According to HSE06+D3, monoclinic C18H8N4O2 [C2/m, monoclinic] has an a of 10.42 angstrom, a cell length b of 15.92 angstrom, a lattice constant c of 3.824 angstrom, a crystal density of 1.644 g/cm³, an average nearest-neighbour interatomic distance of 1.199 angstrom and an angle β between the conventional lattice vectors a and c of 95.81 °. In the lab, C18H8N4O2 (C2/m) shows a = 10.591, b = 16.035, c = 3.802 Å (296 K, X-ray diffraction, on the paper's own axes).

According to PBEsol+DMFT, orthorhombic perovskite SrMoO3 [Imma, orthorhombic] (+1.6% biaxial strain in the (001) plane) has a calculated band gap E_g of 0.00 eV.

At the r2SCAN+SOC level, CaLiBi [P63/mmc] shows a formation energy per atom of -0.91 eV/atom.

According to DFT (PBEsol), ScLiHfSe4 [Imma] has an effective mass of electrons of 0.35 mₑ.